Simulation summary

| formula | space group | case | expt. | method | remark | electron effective mass [electron masses] |
|---|---|---|---|---|---|---|
| Sn3GeSi2N8 | Pm | at 6 GPa | - | DFT-PBEsol | - | 0.27 |
| α-BrSe | - | 2 GPa | - | rev-vdW-DF2 | - | 0.34 |
| LaBrCl2 | Pm | - | - | DFT-PBEsol | doubtful | 4.22 |
| Mo2S3Se | P2_1/m, No. 11 | ε = +1.5% along [010], all other strain components zero | - | optB88-vdW | doubtful | 0.85 |
| tetragonal O3W | P4/ncc, No. 130 | (001)-plane biaxial strain: +3.6%, cell clamped out of plane | unstrained O3W (P21/c): electron mass = 0.9 m_e (298 K, approximate value) | DFT-r2SCAN | doubtful | 0.28 |
| Al2InN4Y | P3m1, No. 156 | - | - | DFT-r2SCAN | - | 0.23 |
| MoSe8W3 | Pmm2, No. 25 | - | - | rev-vdW-DF2 | doubtful | 0.71 |
| CdInO4Sc | R3m, No. 160 | ε = +3% along [0001], all other strain components zero | - | DFT-PBE | - | 0.23 |
| Ge2N8SiSn3 | Pm, No. 6 | - | - | DFT-PBE | - | 0.19 |
| Pt2S3Se | P3m1, No. 156 | - | - | PBE+D3(BJ) | doubtful: the gap is so narrow that the bands may be inverted | 0.27 |
| ZnSO4 | F-43m | - | - | PBE+D3(BJ) | - | 0.48 |
| Ba2O6TiZr | P4/mmm, No. 123 | shear strain of +1.5% between the [001] and [100] directions | - | DFT-PBEsol | - | 0.60 |
| AlGa2O6Sc | Cm, No. 8 | - | - | DFT-PBE | - | 0.35 |
| GePb3SSe2Te | - | free-standing 2D crystal, uniaxial strain of +1.5% parallel to the shortest primitive vector, no Poisson relaxation | - | DFT-PBE | - | 0.17 |
| NbO6Pb2Sb | Amm2, No. 38 | (001)-plane biaxial strain: +2.4%, cell clamped out of plane | - | DFT-r2SCAN | doubtful | 0.64 |
| cubic perovskite O3SrTi | - | 4 GPa | O3SrTi (Pm-3m): electron mass = 1.5 mₑ (a cyclotron mass, at a low temperature, by quantum oscillations, on electron-doped single crystals) | DFT-PBE | - | 0.53 |